DFT results

r2SCAN meta-GGA predicts that AuNi$_{4}$Sc in F$\bar{4}$3m has a V/N of 12.9 Å3/atom.
r2SCAN+rVV10 predicts that tin(IV) pyrophosphate in R$\bar{3}$ has a V/N of 13.6 Å3/atom. In the lab, SnP2O7 (Pa-3) shows a volume of 14.04 Å³/atom (diffraction).
r2SCAN meta-GGA gives In$_{2}$CuS$_{3}$Cl in R$\bar{3}$m a V/N of 21.7 Å3/atom.
r2SCAN meta-GGA predicts that In$_{3}$Cu in P4/mmm has a V/N of 21.5 Å3/atom.
optB86b-vdW predicts that thallium(I) fluoride-I has a V/N of 21.4 Å3/atom. In experiments on it, the volume is 21.91 Å³/atom (diffraction).
r2SCAN+rVV10 predicts that InHg in P$\bar{3}$m1 has a V/N of 25.0 Å3/atom. In experiments on InHg (R-3m), the volume is 24.34 Å³/atom (diffraction).
r2SCAN meta-GGA gives CeLiGe in P$\bar{6}$2m a V/N of 23.0 Å3/atom.
r2SCAN+rVV10 gives Na3VO3S in R3c a V/N of 15.6 Å3/atom.
DFT (PBEsol) gives HgRhSr$_{2}$ in Fm$\bar{3}$m a V/N of 25.8 Å3/atom.
r2SCAN meta-GGA gives pyrochlore lutetium stannate a V/N of 12.4 Å3/atom.
HSE06+D3 gives HfGeTe$_{4}$ in Pmn2$_{1}$ a V/N of 28.9 Å3/atom. In experiments on HfGeTe4 (Cmc21), the volume is 29.03 Å³/atom (290 K, diffraction).
r2SCAN meta-GGA gives KHg2Tl2 in I4/mmm a V/N of 32.3 Å3/atom.
r2SCAN meta-GGA gives OsCu2Be3 in P-3m1 a V/N of 10.1 Å3/atom.
r2SCAN meta-GGA gives BaThO3 in Imma a V/N of 18.3 Å3/atom. As measured, BaThO3 (Pm-3m) has a volume of 17.98 Å³/atom (diffraction).
HSE06 hybrid DFT predicts that Li$_{15}$N$_{3}$Te$_{7}$ in Cm has a V/N of 22.0 Å3/atom.
r2SCAN+rVV10 gives TlLi$_{3}$Cl$_{6}$ in C2/m a V/N of 21.2 Å3/atom.